compound & space group & method & remark & result & observed \\
\hline
A-type Ce$_2$O$_3$ & - & vdW-DF2 & in its own antiferromagnetic order & net magnetic moment μ 0.00 Bohr magnetons per atom & - \\
A15 Nb3Sn & Pm-3n & r2SCAN+D3 & - & unit-cell edge length a 5.276 Å & a = 5.303 Å (diffraction) \\
orthorhombic BaV$_2$O$_6$·H$_2$O & P2$_1$2$_1$2$_1$ & LAK & - & calculated smallest valence-to-conduction band separation at the same k-point 3.60 eV & - \\
orthorhombic V$_2$O$_5$ & Pmmn & PBE+D3 & - & unit-cell edge length a 3.545 Å; cell length b 11.592 Å; lattice parameter c 4.406 Å & a = 11.512, b = 4.371, c = 3.564 Å (alpha, orthorhombic layered, Pmnm setting, X-ray diffraction, on the paper's own axes) \\